monoclinic AlGa<sub>3</sub>N<sub>3</sub>P (space group Pm), O<sub>N</sub> (site 1 of 3), on 1 of 12 sublattice sites
functional: HSE
calculated widest band gap in the vicinity of the Fermi level: 0.405 eV
calculated gap between the highest occupied and lowest unoccupied levels: 0.000 eV

monoclinic VAlGa<sub>2</sub>Mg<sub>2</sub>S<sub>6</sub>Se<sub>2</sub> (space group Cm)
functional: AM05
remark: doubtful: it includes the strain energy of another functional's geometry
E<sub>mix</sub> (ref. MgGaAlS<sub>3</sub>Se and MgGaVS<sub>3</sub>Se, both Cm): -0.289 meV per atom

monoclinic Zn<sub>9</sub>Sc<sub>2</sub>Ca (space group C2/m)
functional: GGA-PBEsol
DOS within ~0.4 eV of E<sub>F</sub>: 0.591 states/eV per atom

Ti3CAsN (space group P-3m1), S substituting for N, 1 in 8
functional: rev-vdW-DF2
remark: doubtful: it includes the strain energy of another functional's geometry
substitutional energy: 2.09 eV

TlInSb4 (space group P6/mmm), neutral Sb-on-Tl antisite, 36-atom cell
functional: r²SCAN
average outward displacement of the defect's nearest neighbors: -0.049 angstrom
maximum change in position of a host atom: 0.190 angstrom

tetragonal InCuNi<sub>2</sub> (space group I-4m2), neutral v<sub>Cu</sub>, cell size N<sub>atoms</sub> = 32
functional: r²SCAN
average outward displacement of the defect's nearest neighbors: -0.004 angstrom
maximum change in position of a host atom: 0.231 angstrom

CaMo2O4 (space group Cmcm), neutral O interstitial, 42-atom cell, from the pure elements
functional: LDA
remark: doubtful: it includes the strain energy of another functional's geometry
formation enthalpy: -1.85 eV

hexagonal Al<sub>9</sub>Pd<sub>2</sub>Ba (space group P6/mmm), Ni<sub>Pd</sub>, on 1 of 4 sublattice sites
functional: BLYP
DOS within ~0.4 eV of E<sub>F</sub>: 0.350 states/eV per atom

monoclinic CuAg<sub>4</sub>(001) surface (space group C2/c), 6.9 Å thick film
functional: HSE
workfunction: 4.43 eV

monoclinic MoZrPdSe<sub>6</sub> (space group Cm), two-dimensional crystal, 1-layer
functional: LDA
DOS within ~0.2 eV of E<sub>F</sub>: 0.301 states/eV per atom

orthorhombic PdZnPu (space group Imma)
functional: GGA-PBEsol
formation energy from the elements: -0.52 eV per atom

tetragonal Al<sub>2</sub>ZnSc<sub>2</sub> (space group P4/mbm)
functional: LDA
DOS within ~0.4 eV of E<sub>F</sub>: 0.551 states/eV per atom

delafossite AlAgO<sub>2</sub> (space group R-3m), Co<sub>Ag</sub>, on 1 of 7 sublattice sites
functional: r²SCAN
calculated widest band gap in the vicinity of the Fermi level: 1.046 eV
calculated gap between the highest occupied and lowest unoccupied levels: 1.046 eV
expt.: undoped AlAgO2 (3-layer polytype, R-3m): band gap = 3.2 eV (powder, diffuse reflectance)

monoclinic Al<sub>2</sub>Sr<sub>3</sub>P<sub>4</sub> (space group C2/c), Ti<sub>Al</sub>, 25% Ti substitution
functional: DD-r2SCANH
calculated gap between the highest occupied and lowest unoccupied levels: 1.128 eV
total spin magnetic moment of the cell: 1 Bohr magnetons
maximum site-projected spin moment: 0.742 Bohr magnetons

trigonal Ba<sub>3</sub>SSe<sub>2</sub> (space group P-3m1), N<sub>S</sub>, on 1 of 4 sublattice sites
functional: r²SCAN
unit cell dimension a: 4.621 angstrom
c: 11.25 angstrom
average bond length at the dopant site (6 nearest neighbors): 3.105 angstrom
relative change in volume per atom: -2.147 %

tetragonal Re<sub>4</sub>YSi<sub>2</sub> (space group P4<sub>2</sub>/mnm), Ga<sub>Si</sub>, on 1 of 8 sublattice sites
functional: BEEF-vdW
remark: doubtful: it includes the strain energy of another functional's geometry
substitutional energy: 1.24 eV

Ba3FeSb2O6 (space group P-3m1), (10-10) surface, 10.0 Å film
functional: GGA-PBEsol
remark: not the ground state
magnetic moment per atom: 0.35 μB/atom

Mg4Au3Cu (space group R-3m), Pd substituting for Au (14-fold site), 1 in 12
functional: r2SCAN+SOC
DOS within ~0.4 eV of E<sub>F</sub>: 0.269 states/eV per atom

cubic Sn<sub>7</sub>Rh<sub>3</sub> (space group Im-3m), neutral Rh<sub>Sn</sub> (7-fold site), 40-atom supercell, Rh-rich conditions
functional: SevenNet-l3i5 (machine-learned potential)
formation enthalpy: -0.44 eV

orthorhombic ordered ZnSe<sub>0.75</sub>Te<sub>0.25</sub> (space group Amm2), neutral Te<sub>Se</sub> (site 1 of 2), cell size N<sub>atoms</sub> = 32
functional: DD-RSH-CAM
calculated widest band gap in the vicinity of the Fermi level: 2.255 eV
calculated gap between the highest occupied and lowest unoccupied levels: 2.255 eV

tetragonal InPtRh<sub>2</sub> (space group P4/mmm), neutral v<sub>Pt</sub>, cell size N<sub>atoms</sub> = 32
functional: r2SCAN+SOC
DOS within ~0.4 eV of E<sub>F</sub>: 0.872 states/eV per atom

trigonal Cs<sub>2</sub>Sb<sub>2</sub>Al<sub>2</sub>O<sub>7</sub> (space group P-3m1)
functional: HSE
calculated energy gap: 4.76 eV

tetragonal RhCrTi<sub>2</sub>(110) surface (space group P4/mmm), 8.5 Å thick film
functional: LDA
calculated energy gap: 0.00 eV

L21 AlCo<sub>2</sub>Hf, Zr<sub>Hf</sub>, on 1 of 8 sublattice sites
functional: MACE-MPA-0 (machine-learned potential)
substitutional energy: 0.28 eV